{"formula": "Cs3RbAuCl3", "sg": "Pm-3m", "case": "temperature: 600, bands: hse06, doping: 21", "xc": "Boltzmann transport at a constant relaxation time (r²SCAN's bands fitted to HSE06's, without spin-orbit coupling)", "Seebeck coefficient at 600 K and a hole concentration of 10²¹ cm⁻³ in the constant relaxation time approximation [μV K⁻¹]": 46, "conductivity effective mass m*_c at 600 K for a hole concentration of 10²¹ cm⁻³ [m₀]": 1.03, "N_v*K* (p = 10²¹ cm⁻³, T = 600 K)": 0.6, "p-type PF_max (600 K, τ = 10 fs) [μW/(cm K²)]": 7.6, "best-axis power factor S²σ at optimal hole doping at 600 K for a relaxation time of 10 fs [μW/(cm K²)]": 7.6, "best-to-worst-axis S²σ ratio at 600 K, at the hole concentration that maximizes the best-axis S²σ": 1.0}
{"formula": "Ir6Sn5Bi", "sg": "P-62m", "xc": "DFT-r2SCAN", "magnetization M [μ_B/atom]": 0.00}
{"formula": "Al2PON3", "sg": "P21/m", "xc": "DFT-r2SCAN", "magnetization M [μ_B/atom]": 0.00}
{"formula": "(100)-oriented zircon-type HoVO4 surface", "xc": "r²SCAN+rVV10", "specific surface energy [J m⁻²]": 0.83}
{"formula": "GeS2-II", "xc": "r²SCAN+rVV10", "magnetization M [μ_B/atom]": 0.00}
{"formula": "RhTe", "sg": "R-3m", "xc": "r²SCAN, for the best-conducting or the mean polarisation", "remark": "above a zero of ε1 at 1.20 eV that is too damped to count", "first plasmon energy E_p (best-conducting or mean polarisation) [eV]": 18.69}
{"formula": "GaP", "sg": "F-43m", "case": "temperature: 300", "xc": "Boltzmann equation in PET-MAD, on a structure that the potential relaxed and DFT didn't", "average κ_L at 300 K (MLIP, BTE) [W/mK]": 88.66, "κ_L along the highest-κ_L direction (BTE, MLIP, 300 K) [W/mK]": 88.66, "smallest principal value of the MLIP-based BTE lattice thermal conductivity tensor at 300 K [W/mK]": 88.66, "ratio of κ_L along the most conductive direction to that along the least conductive at 300 K (Boltzmann transport, ML interatomic potential)": 1.00, "MLIP-BTE average κ_lat at 300 K with no isotope scattering [W/mK]": 96.51, "mean relative phonon linewidth at 300 K (BTE, machine-learning potential) [%]": 0.58, "experimental value": "thermal conductivity 100 W/(m K) (300 K)"}
{"formula": "Na2MgSiS4", "sg": "Pc", "xc": "DFT-HSE06", "theoretical minimum direct band gap [eV]": 4.50}